Calculations on the Ti$_{\mathrm{Cu}}$ defect in roquesite (CuInS$_2$) (10% Ti substitution) with DFT-HSE06 (remark: doubtful) yield a calculated maximum bandgap in the neighbourhood of the Fermi energy of 0.779 eV. Measurements on undoped CuInS2 (I-42d) find a band gap of 1.5 eV (optical absorption and thermoreflectance).

With TM, we obtain for the (110) facet of ScHfIr$_2$ (P4/mmm) (t$_{film}$ = 6.6 Å) an electron work function of 4.34 eV.

Calculations on the Zn$_{\mathrm{Na}}$ defect in NaTlO$_2$ (I4$_1$/amd) (1 of 8 replaced) with DFT-HSE06 (remark: doubtful: it includes the strain energy of another functional's geometry) yield a substitution energy E$_{sub}$ of 1.03 eV.

With HSEsol, we obtain for the (110) surface of Ta3Ni2 (I4/mmm) (4.5 Å film) an electron work function of 4.64 eV.

Calculations on the (001) facet of LaRh$_4$Sn$_6$ (I-42m) (t$_{film}$ = 4.8 Å) with DFT-HSE06 yield a density of states within about 0.2 eV of the Fermi energy of 0.370 states/eV per atom.

With vdW-DF3-opt2, we obtain for an atomically thin sheet of ordered HfS$_{1.5}$Se$_{0.5}$ (P-3m1) (2 ML) an electron affinity χ of 5.45 eV.

With DFT (LDA), we obtain for a neutral Pd-on-Ge antisite in BaPd2Ge (P63/mmc) (32-atom cell, from the pure elements) (remark: doubtful: it includes the strain energy of another functional's geometry) a ΔE$_f$ of 0.96 eV.

With DFT-HSE06, we obtain for Mg2Zn2Te3Se (Pm) a formation energy referenced to the Pm phases of MgZnTe$_2$ and MgZnSe$_2$ of 7.099 meV per atom.

Calculations on Ba$_5$SrLa$_2$In$_8$ (I4/mmm) with DFT-HSE06 yield a mean atomic volume of 36.2 A^3/atom.

With DFT-r2SCAN, we obtain for the (0001) surface of MgNi3 (P63/mmc) (4.1 Å film) a calculated band-gap energy of 0.00 eV.

With CAM-B3LYP, we obtain for the F$_{\mathrm{i}}^{0}$ defect in CaInVF$_6$ (P312) (27-atom supercell) a calculated energy separation between the highest filled and lowest empty states of 0.000 eV, a net μ$_{spin}$ per cell of 5 Bohr magnetons and a maximum site-projected spin moment of 1.609 Bohr magnetons.

Calculations on the (110) facet of TiRu$_2$Si (Fm-3m) (t$_{film}$ = 6.3 Å) with r2SCAN+SOC yield a density of states within about 0.2 eV of the Fermi energy of 0.572 states/eV per atom.

Calculations on the Pd$_{\mathrm{Si}}$ defect (site 2 of 4) in SiO$_2$ (P1) (1 of 8 replaced) with DFT-r2SCAN yield an average distance from the impurity site to the 4 nearest atoms of 1.949 angstrom and a volume change per atom of -7.074 %.

Calculations on the Ir$_{\mathrm{Co}}$ defect in ScHfRuCo (F-43m) (1 of 8 replaced) with DFT-r2SCAN (remark: doubtful: the cells may be in different spin or electronic states, so their differences needn't come from the stated change) yield a substitution energy E$_{sub}$ of -2.61 eV.

With DFT-HSE06, we obtain for the (10-10) facet of MnHfF$_6$ (R-3) (t$_{film}$ = 6.7 Å) (remark: doubtful) a surface energy of 0.37 J/m2.

With DD-r2SCANH, we obtain for the V$_{\mathrm{O}}^{0}$ defect (site 2 of 4) in MgHfTi$_2$O$_7$ (C2) (33-atom supercell) a calculated maximum bandgap in the neighbourhood of the Fermi energy of 3.746 eV and a calculated energy separation between the highest filled and lowest empty states of 2.882 eV.

Calculations on CoPdNi$_2$ (I-4m2) with DFT-r2SCAN yield a density of states within about 0.2 eV of the Fermi energy of 1.075 states/eV per atom, an average electron speed at the Fermi level of 2.916 10⁵ m/s, a spin polarization around the Fermi energy of -75.94 % and a maximum site-projected spin moment of 2.008 Bohr magnetons.

Calculations on Cs$_2$KRbMg$_2$Cd$_2$Sb$_4$ (Fmm2) with DFT-PBEsol (remark: doubtful: the gap is so narrow that the bands may be inverted) yield an electron effective mass of 0.14 m_e.

Calculations on Ti2MoAl2 (P-1) with DFT-r2SCAN yield a density of states within about 0.4 eV of the Fermi energy of 0.682 states/eV per atom.

Calculations on the (100) facet of NiCu (Pnma) (t$_{film}$ = 7.0 Å) with DFT-HSE06 yield a density of states within about 0.2 eV of the Fermi energy of 0.238 states/eV per atom, a spin polarization around the Fermi energy of 5.07 % and a maximum site-projected spin moment of 0.972 Bohr magnetons.

Calculations on the (11-20) facet of IrO$_3$ (R-3c) (t$_{film}$ = 12.0 Å) with vdW-DF2 yield a density of states within about 0.2 eV of the Fermi energy of 0.526 states/eV per atom.

With DFT-r2SCAN, we obtain for AgAuTe (C2/m) (remark: doubtful: it relaxed to a cell whose proportions differ from the given one's by over 8%) a Debye temperature from elastic constants of 126.6 K.

With DFT-r2SCAN, we obtain for the N$_{\mathrm{O}}$ defect (site 3 of 3) in Y$_2$V$_2$O$_7$ (C2/m) (1 of 21 replaced) (remark: doubtful: the cells may differ in a second way, such as a distortion that only some of them made, so their differences needn't come from the stated change) a substitution energy E$_{sub}$ of 3.18 eV.

With HSEsol, we obtain for the (110) surface of Cu2CdSiS2Te2 (Fmm2) (5.8 Å film) a calculated band-gap energy of 1.70 eV.

With AM05, we obtain for the Co$_{\mathrm{V}}$ defect in Nb$_4$VC$_2$N$_3$ (P3m1) (1 of 4 replaced) (remark: doubtful) a net μ$_{spin}$ per cell of 0.997 Bohr magnetons.

With DFT-r2SCAN, we obtain for an atomically thin sheet of SnAt$_2$ (P6$_3$mc) (3 ML) an electron affinity χ of 3.84 eV.

With DFT-r2SCAN, we obtain for the V$_{\mathrm{Ir}}^{0}$ defect (site 2 of 2) in Ti$_6$Ir$_7$Al$_{16}$ (Fm-3m) (29-atom supercell) a density of states within about 0.4 eV of the Fermi energy of 0.481 states/eV per atom.

With DFT-r2SCAN, we obtain for a neutral Sc-on-Ga antisite in ScCoNiGa (F-43m) (32-atom cell, from the pure elements) a ΔE$_f$ of 1.05 eV.

With r2SCAN+rVV10, we obtain for Sr$_2$AuSb (Fm-3m) a mean atomic volume of 30.0 A^3/atom.

With DFT-r2SCAN, we obtain for the Cu$_{\mathrm{Ag}}^{0}$ defect (site 1 of 2) in Au$_{12}$Ag$_3$Cu (P4/mmm) (32-atom supercell) a density of states within about 0.4 eV of the Fermi energy of 0.280 states/eV per atom.

Calculations on a neutral Sb interstitial in BaCaSbBr (R-3m) (32-atom cell, from the pure elements) with DFT-HSE06 (remark: doubtful: it includes the strain energy of another functional's geometry) yield a ΔE$_f$ of 1.33 eV.

With HISS, we obtain for Au substituting for Mg in MgAg2GeO4 (I-4) (1 in 4) (remark: doubtful) a calculated maximum bandgap in the neighbourhood of the Fermi energy of 1.895 eV.